First-principles data

HSE06, corrected for spin-orbit coupling gives Tl<sub>2</sub>Te<sub>3</sub> (space group Cc, monoclinic) a computed electronic band gap of 0.71 eV. As measured, Tl2Te3 (C2/c) has a band gap of 0.68 eV. DFT-HSE06 gives Fe<sub>2</sub>BaSe<sub>3</sub> (space group Pnma, orthorhombic) a computed minimum vertical gap between the valence and conduction bands of 2.00 eV. When it is measured, the band gap is 0.25 eV (single crystal, 300 K, optical conductivity onset from reflectivity). MS2 gives SrIn2As2 (space group P63/mmc) a G (polycrystalline average) of 31.2 GPa, an E<sub>iso</sub> of 77.3 GPa, an aggregate Poisson's ratio of 0.240, an elastic stiffness c11 of 93.1 GPa, an elastic stiffness c12 of 26.4 GPa and an elastic stiffness c13 of 28.7 GPa. r2SCANh predicts that AgTlSe<sub>2</sub> (space group P-31m, trigonal) has a mean atomic volume of 28.1 Å^3/atom. Experimentally, it has a volume of 28.01 Å³/atom (diffraction). r2SCAN0 predicts that cotunnite-type BaH<sub>2</sub> has a computed minimum vertical gap between the valence and conduction bands of 5.44 eV. SCAN gives MgSrF<sub>4</sub> (space group P2<sub>1</sub>, monoclinic) a formation energy of -4.05 eV per atom. MS2 gives L21 AlHfPd<sub>2</sub> a v<sub>L</sub> of 4.38 km/s, a shear wave velocity of 1.53 km/s and a T<sub>Debye</sub> of 205 K. In the lab, AlHfPd2 (Fm-3m) shows a Debye temperature of 177 K (cubic Heusler, calorimetric, heat capacity). rev-vdW-DF2 predicts that alpha-Zr (space group P6<sub>3</sub>/mmc, hexagonal) has a mean atomic volume of 22.9 Å^3/atom. Experimentally, it has a volume of 23.28 Å³/atom (diffraction). PET-OMATPES (a learned potential that was trained on r2SCAN), at its own relaxed structure and not DFT's predicts that B2 RhY has a mean atomic volume of 20.0 Å^3/atom. When RhY (Pm-3m) is measured, the volume is 19.77 Å³/atom (diffraction). RPBE gives stannite SnCoCu<sub>2</sub>S<sub>4</sub> a unit-cell edge length a of 5.487 angstrom and a lattice parameter c of 10.901 angstrom. Measurements on it find a = 5.4, c = 10.796 Å (stannite, powder XRD). vdW-DF3-opt2 gives AlB2-type LuB<sub>2</sub> a formation energy of -0.73 eV per atom. r2SCAN+rVV10 predicts that Heusler Rh2MnGe (space group Fm-3m) has a mean atomic volume of 13.6 Å^3/atom. rVV10 gives Y-123 (Cu<sub>3</sub>YBa<sub>2</sub>O<sub>7</sub>) (remark: the same as without the splitting, since it is a metal in rVV10) an ω<sub>max</sub>(Γ) with LO-TO splitting of 553 cm⁻¹. rVV10 gives beta-KBH<sub>4</sub> a mean atomic volume of 11.6 Å^3/atom. As measured, it has a volume of 12.01 Å³/atom (diffraction). SCAN predicts that KSi<sub>2</sub>P<sub>3</sub> (space group C2/c, monoclinic) has a computed minimum vertical gap between the valence and conduction bands of 1.32 eV. r2SCAN0 gives rock-salt CsF a computed minimum vertical gap between the valence and conduction bands of 8.55 eV.